| Compound | Space group | Case | Theory | Remark | Result | measured |
|---|---|---|---|---|---|---|
| In2NP | P3m1 | P3m1 site ordering, fraction of unlike pairs = 38% | LDA | - | calculated band gap 0.00 eV | - |
| C2H4As4 | Cc | - | rVV10 | - | mean electron effective mass 0.74 m_e | - |
| Y2AgCd | P4/mmm | +1.2% biaxial strain in the (001) plane | r²SCAN | - | lattice constant a 3.706 Å; lattice constant c 7.351 Å; density 6.546 g/cm³; mean distance to the nearest neighbour 3.180 Å; shortest distance from Cd to its first shell of neighbours 3.244 Å; longest distance from Cd to its first shell of neighbours 3.706 Å | - |
| Co4RhVS8 | R3m | - | GGA-PBEsol | - | formation energy -0.58 eV/atom | - |
| ZrMoSi | Pnma | - | vdW-DF-cx | - | calculated band gap 0.00 eV | - |
| BaAl2TiO6 | R3 | R3 order with 33% unlike pairs | HSE | - | density 4.044 g/cm³; mean distance to the nearest neighbour 1.929 Å; lattice constant a 4.982 Å; lattice constant c 38.42 Å | - |
| PbCa3S4 | Cmmm | - | BEEF-vdW | - | formation energy -1.85 eV/atom | - |
| BaPd4O8 | R-3m | - | r²SCAN | doubtful | lattice constant c 18.74 Å | - |
| PtHgF6 | R-3 | +1.6% uniaxial strain along [0001], other dimensions held | HSE | - | calculated band gap 3.62 eV | - |
| Co4PtNi3 | C2/m | - | MACE-MPA-0 (machine-learned potential) | - | formation energy 0.01 eV/atom | - |
| Al6NP4As | P3m1 | at a pressure of 4 GPa | M06-SX | - | calculated smallest direct gap 1.220 eV; median energy of the optical transitions 6.035 eV | - |
| BaFeTeO6 | P312 | - | PET-OMat-S+D3(BJ) (machine-learned potential) | - | bulk modulus 90 GPa | - |
| Hf2S3Se | Pm | - | rev-vdW-DF2 | - | formation energy -1.63 eV/atom | - |
| CSi5 | P2/c | - | PET-OMat-S (machine-learned potential) | - | formation energy 0.14 eV/atom | - |
| TaW2 | P6_3/mmc | - | r²SCAN | - | formation energy 0.09 eV/atom | - |
| CsAuHgSe2 | Cmme | - | MACE-MPA-0 (machine-learned potential) | - | lowest optical phonon at the zone centre (negative if imaginary) 15.95 cm⁻¹ | - |
| W2TiMoTe8 | P3m1 | uniaxial [1-100] strain of +0.8% | rev-vdW-DF2 | - | volume 25.9 Å³/atom | - |
| MgLi2PbS4 | I-42m | - | GGA-PBEsol | - | bulk modulus 39 GPa | - |
| Ga4Sb3PS4 | Cm | - | GGA-PBEsol | - | mean electron effective mass 0.38 m_e | - |
| SrAu3Ge | P4/nmm | - | r²SCAN | - | lattice constant a 6.320 Å; lattice constant c 5.542 Å; density 11.27 g/cm³; mean distance to the nearest neighbour 2.678 Å | a = 6.264, c = 5.508 Å (P4/nmm superstructure of CeMg2Si2 type, 298 K) |
| NaLiRaSnSe4 | I-4 | -2.4% biaxial strain in the (001) plane, other dimensions held | DD-r²SCANH | - | calculated band gap 3.52 eV | - |
| MgB2GeO6 | R-3 | [1-100], [0001] shear strain component = +4.5% | HSE | - | calculated smallest direct gap 6.776 eV; hole mass (harmonic mean over directions) 1.495 m_e; energy relative to the unstrained cell 3.998 meV/atom; shear stress 3.260 GPa | - |
| SnGeSeTe | R3m | - | HSE | - | calculated smallest direct gap 0.555 eV | - |
| Ca4SnTe5 | I4/mmm | at 4.5 GPa | r²SCAN | - | hole mass (harmonic mean over directions) 0.075 m_e | - |
| Ag6Cu | C2/m | - | PET-MAD-S 1.6 (machine-learned potential) | - | shear modulus (Hill average) 29.93 GPa; Young's modulus (Hill average) 80.93 GPa; Poisson's ratio (Hill average) 0.352; longitudinal speed of sound in a polycrystal 3.596 km/s; transverse speed of sound in a polycrystal 1.718 km/s; elastic Debye temperature 225.3 K | - |
| Hf3ZrC2 | Pm | +2% [010] uniaxial strain, lateral dimensions fixed | SevenNet-l3i5 (machine-learned potential) | - | energy relative to the unstrained cell 4.789 meV/atom; uniaxial stress, positive in tension 4.433 GPa | - |
| trigonal barium silicide | - | uniaxial [11-20] strain of +1.6% | GGA-PBEsol | - | density of states within about 0.2 eV of the Fermi level 0.385 states/eV per atom; mean Fermi velocity 5.910 10⁵ m/s; energy relative to the unstrained cell 1.691 meV/atom; uniaxial stress, positive in tension 1.202 GPa | - |
| ZrMo2S8 | P-3m1 | - | PET-OMAD-S+D3(BJ) (machine-learned potential) | doubtful: the cell is unstable against strain in DFT | elastic constant C44 15.49 GPa; Poisson's ratio (Hill average) 0.360 | - |
| Cs2KYBr6 | Fm-3m | under biaxial strain of +2.4% in the (001) plane | GW (G0W0@HSE06) | - | calculated band gap 6.89 eV | - |
| C3H6O | P2_1/c | at a pressure of 1.5 GPa | r²SCAN+D3(BJ) | - | volume 7.4 Å³/atom | C3H6O (P21/c) at ambient pressure: volume = 8.25 Å³/atom (295 K, diffraction) |
| RhTeCl | C2/m | [001], [010] shear strain component = +1.2% | r²SCAN+rVV10 | doubtful | mean electron effective mass 0.47 m_e | - |
| BaMgBi2 | I4/mmm | - | HSE | - | formation energy -0.78 eV/atom | - |